Simulation summary

Li$_{7}$Sn$_{2}$ [Cmmm], point defect V$_{\mathrm{Li}}^{0}$ (site 1 of 6), cell size N$_{atoms}$ = 36 by DFT-PBE => density of states within about 0.4 eV of the Fermi level 0.191 states/eV per atom
BN [P$\bar{6}$m2], 2D slab, 2-layer stack by optB88-vdW => calculated smallest direct gap 4.538 eV [expt.: BN (hexagonal (h-BN), P63/mmc): smallest direct gap 6.4 eV (film, 300 K, photocurrent spectroscopy)]
GeS$_{2}$ [P4$_{2}$/nmc] by rVV10 => volume 23 Å³ per atom [expt.: GeS2 (I-42d): volume 22.88 Å³/atom (diffraction)]
FeCo, slab cut parallel to the (110) plane, approx. thickness 8 Å, Mo instead of the outermost Co by DFT-PBEsol => net moment 1.4 μB per atom
Li$_{2}$CN$_{2}$ [I4/mmm], (100) surface, 5.6-Å-thick slab by DFT-PBE => mean distance to the nearest neighbour 1.547 Å, distance between the film's outermost nuclei 3.615 Å, shortest distance between two atoms 1.237 Å
Sr2TiO4 [Immm], neutral Sr vacancy, under -0.75% of biaxial strain in the (100) plane, 35-atom cell by DFT-PBEsol => mean outward shift of the defect site's first shell of neighbours 0.130 Å, largest shift of a host atom 0.230 Å
ZnGePAs [R3m], (11$\bar{2}$0) surface, 5.9-Å-thick slab by PET-MAD-S 1.6 (machine-learned potential) => surface energy 0.8 J/m²
ordered WTe$_{0.25}$Se$_{1.75}$, 2D slab by DFT-PBEsol (remark: doubtful: the cell and its end members may not have kept one structure) => energy of mixing from WTe2 and WSe2 as such sheets 5.389 meV/atom
ScCu$_{2}$N$_{2}$Cl [P$\bar{6}$m2] by vdW-DF-cx => density of states within about 0.4 eV of the Fermi level 0.766 states/eV per atom
Zn$_{3}$Ti$_{2}$Ge$_{3}$ [C2/m], point defect Li$_{\mathrm{Zn}}$ (next to 6 Ge, 4 Ti and 2 Zn), 1/9 substitution by DFT-PBEsol => lattice constant a 9.335 Å, lattice constant b 3.713 Å, lattice constant c 7.481 Å, mean distance from the doped site to its 12 nearest neighbours 2.774 Å, change in volume per atom -0.184 %
ZrTaIr$_{2}$Si$_{2}$ [Pmn2$_{1}$], (100) surface, 5.8-Å-thick slab by DFT-r2SCAN => surface energy 2.8 J/m²
alpha-SnSe, 2D slab, 3-layer stack by DFT-r2SCAN => ionization potential 4.6 eV [expt.: SnSe (orthorhombic (GeS-type, Pnma)): ionisation energy 4.92 eV ((100) face, XPS secondary cut-off)]
ordered In$_{0.4}$Ga$_{0.4}$Al$_{0.2}$P$_{0.8}$As$_{0.2}$ [Cm] by DFT-r2SCAN => mean distance from Ga to its 4 nearest neighbours 2.390 Å, mean distance from In to its 4 nearest neighbours 2.559 Å
TiO$_{2}$-II by DFT-PBE (remark: doubtful: it includes the strain energy of another functional's geometry) => energy of formation -3.0 eV per atom [expt.: TiO2 (phase not stated): formation enthalpy -939.7 kJ/mol (298.15 K)]
Au$_{2}$ZnSiO$_{4}$ [P$\bar{3}$m1], point defect V$_{\mathrm{Zn}}^{0}$, 32-atom host supercell, chemical potentials taken from the elemental phases by PBE+D3 (remark: doubtful: it includes the strain energy of another functional's geometry) => defect formation energy 5.1 eV
WS2 [P63/mmc], sheet, 5 layers by DFT (LDA) => electron affinity 4.3 eV [expt.: WS2 (R3m): electron affinity 3.62 eV (film, 1 layer, inverse photoemission with UPS)]
Pt2Mo-type VNi$_{2}$, (010) surface, 8.8-Å-thick slab by DFT-PBEsol => density of states within about 0.2 eV of the Fermi level 1.268 states/eV per atom
Cd$_{2}$InVAs$_{4}$ [I$\bar{4}$], point defect Tl$_{\mathrm{Cd}}$ (site 2 of 2), 1/8 substitution by PET-OMat-S (machine-learned potential) => substitution energy 0.2 eV
ordered In$_{0.25}$Ga$_{0.75}$Se, point defect Zn$_{\mathrm{In}}$ in a sheet, 1/4 substitution by DFT-PBE (remark: doubtful) => work function 5.4 eV
Cd$_{3}$MnTe$_{4}$ [Pmm2], point defect Sb$_{\mathrm{Te}}$ (next to 3 Cd and 1 Mn), 1/16 substitution by DFT-PBEsol => calculated widest gap near the Fermi level 0.556 eV, calculated gap between filled and empty levels 0.000 eV
TlSe-type TlInSe$_{2}$, point defect Mg$_{\mathrm{Tl}}$, x_Mg = 25% by DFT-PBE => net spin moment of the cell 0.945 μB, largest spin moment on one atom 0.059 μB
ScSbSeTe2, neutral Se-on-Sb antisite in a sheet, 35-atom cell by optB88-vdW (remark: doubtful) => work function 5.8 eV
HfZrO4, (001) film, about 7 Å thick ({100} on the underlying tetragonal axes) by DFT-PBEsol => electron affinity 2.3 eV
MgAl2O4 spinel [Fd-3m] by rSCAN => volume 9 Å³ per atom [expt.: volume 9.87 Å³/atom (diffraction)]
cubic perovskite BaRuO$_{3}$ [Pm$\bar{3}$m], point defect Rb$_{\mathrm{Ba}}$, 1/7 substitution by DFT-PBEsol => lattice constant a 3.966 Å, mean distance from the doped site to its 12 nearest neighbours 2.859 Å, change in volume per atom -0.670 %
Ba$_{2}$SrTi$_{3}$O$_{9}$ [P$\bar{3}$m1] by DFT-PBEsol (remark: doubtful: it includes the strain energy of another functional's geometry) => energy of mixing from BaTiO3 and SrTiO3 in the Pm-3m structure 4.017 meV/atom
ordered Mg$_{0.75}$Zn$_{0.25}$S [P$\bar{6}$m2], (11$\bar{2}$0) surface, 6.3-Å-thick slab by DFT-PBEsol => surface energy 0.5 J/m²
ordered Ge$_{1.5}$Si$_{1.5}$N$_{4}$ [Pm], point defect C$_{\mathrm{N}}$ (site 7 of 8), 1/16 substitution by DFT-r2SCAN => net spin moment of the cell 0.999 μB, largest spin moment on one atom 0.391 μB
In3AlP3Sb [Amm2], neutral Al vacancy, 32-atom cell by DFT-PBE => mean outward shift of the defect site's first shell of neighbours -0.273 Å, largest shift of a host atom 0.399 Å
Be4ReGa [F-43m], neutral H interstitial, 24-atom cell, from the pure elements by MACE-MPA-0 (machine-learned potential) => defect formation energy 0.3 eV
HfZr2CN2 [P-3m1], (10-10) surface, 11.2 Å film by DFT-PBEsol => surface energy 3.0 J/m²
ordered Si$_{0.5}$Ge$_{0.375}$Sn$_{0.125}$ [P3m1], point defect Sb$_{\mathrm{Si}}$ (next to 4 Si), 1/16 substitution by DFT-PBEsol => substitution energy 0.6 eV